First-principles data

Compound & Space group & Case & measured & Theory & Remark & Volume [Å^3/atom] \\
\hline
La$_{4}$Te$_{3}$SeCl$_{4}$ & Fmm2 & - & - & rVV10 & - & 36 \\
GaInPSb & Pmm2 & -1.5% [100] uniaxial strain & - & CHGNet 0.3.0 (machine-learned potential) & doubtful: it relaxed to a cell whose proportions differ from the given one's by over 8% & 27 \\
ordered Zn$_{0.5}$Hg$_{0.5}$O & R$\bar{3}$m & - & - & PBEsol & - & 13 \\
tin monoselenide (SnSe) & P3m1 & - & SnSe (Fm-3m): volume = 27.27 Å³/atom (diffraction) & r2SCAN+rVV10 & - & 31 \\